formula, space group, system, theory, result, measured
Li3ScTiS5, Cm, -, vdW-DF3-opt2, density 2.74 g/cm³; energy above competing phases 24 meV/atom, -
Zr2Ta3Os2Ir3, "Immm, No. 71", -, PBE, volume 17 Å³ per atom, -
NaEuHf2O6, "Cmmm, No. 65", -, PBEsol, "energy to lift an f electron into the empty bands, in the Hubbard-I limit 8.9 eV", -
PaOs4B4, P42/n, -, PBEsol, density 15.42 g/cm³; states at Fermi level 0.49 per eV per atom, -
FeGa3O6, "Cm, No. 8", -, r2SCAN, density 5.59 g/cm³; cohesive energy 4.91 eV/atom, -
RuSiS, "Pmn21, No. 31", -, r2SCAN, volume 15 Å³ per atom, -
Co5B2P, "I4/mcm, No. 140", -, PBE, density 7.88 g/cm³; energy above competing phases 62 meV/atom; cohesive energy 5.49 eV/atom; states at Fermi level 0.78 per eV per atom, -
Ca4Cu3Zn5, "Pm, No. 6", -, r2SCAN, states at Fermi level 0.489 per eV per atom, -
CoV2S4, "Fd-3m, No. 227", -, r2SCAN, formation energy -1.0 eV per atom, -
potassium manganese chloride, "P6322, No. 182", -, r2SCAN+U, largest atomic moment 4.50 μB; magnetisation 0.00 T; lead of parallel spins over the best other order -17 meV per magnetic atom, "KMnCl3 (α, Pnma): ordered moment = 4.6 μB (for Mn)"
SrP2N4, P6322, -, r2SCAN, magnetic moment 0.0 μB per atom, -
LuFeBe4, "P-6m2, No. 187", spin-unpolarized, r2SCAN, density 6.42 g/cm³; cohesive energy 4.04 eV/atom; states at Fermi level 0.66 per eV per atom, -
Li2MgF4, P4122, -, r2SCAN+rVV10, density 2.75 g/cm³; energy above competing phases 23 meV/atom; cohesive energy 4.69 eV/atom, -
Sr(SeCN)2, C2/c, -, r2SCAN+rVV10, shear modulus 16 GPa; Young's modulus 40 GPa, -
Lu12Ni2Sn2Si, "I4/mmm, No. 139", spin-unpolarized, r2SCAN, volume 25 Å³ per atom, -
PdCl3, C2/c, -, HSE06, calculated least direct gap 1.43 eV, -
M'-yttrium tantalate, -, -, PBE, volume 13 Å³ per atom, volume = 12.25 Å³/atom (diffraction)
FeHfO3, "R-3, No. 148", -, PBE, formation energy -2.3 eV per atom, -
Lu5B3O12, "P63/m, No. 176", -, PBE0, calculated band gap 4.7 eV, -
Cs2AgHgCl6, "I4/mmm, No. 139", -, r2SCAN+rVV10, formation energy -1.4 eV per atom, -
AsSeI, P21/m, -, PBE, magnetic moment 0.0 μB per atom, -
Ni3AlB, Pm-3m, -, r2SCAN, magnetic moment 0.0 μB per atom, -
Rb3SbAs6, "R3m, No. 160", -, r2SCAN, magnetic moment 0.0 μB per atom, -
Cs2Mn7As4Te2, "Cmm2, No. 35", -, r2SCAN+rVV10, volume 26 Å³ per atom, -
NaSbBr6, "R-3, No. 148", -, AFQMC on cohesion (against r2SCAN+rVV10), correction by AFQMC to the cohesive energy -0.05 eV per atom, -
Zr5Ti3Mo2Cu2, "P4/mmm, No. 123", -, r2SCAN, volume 18 Å³ per atom, -
Fe3CoN, Pm-3m, -, r2SCAN, magnetic moment 2.0 μB per atom, -
La9P, P-31m, no spin, r2SCAN, density 5.82 g/cm³; cohesive energy 4.12 eV/atom; states at Fermi level 1.677 per eV per atom, -
Ni4IrTe4, Fm-3m, -, PBEsol, formation energy -0.1 eV per atom, -
rock-salt manganese(II) sulfide, -, -, r2SCANh, magnetic moment 0.0 μB per atom, -
filled skutterudite LaOs4P12, Im-3, -, r2SCAN, magnetic moment 0.0 μB per atom, -
CsBi, "P212121, No. 19", -, PBE, formation energy -0.4 eV per atom, -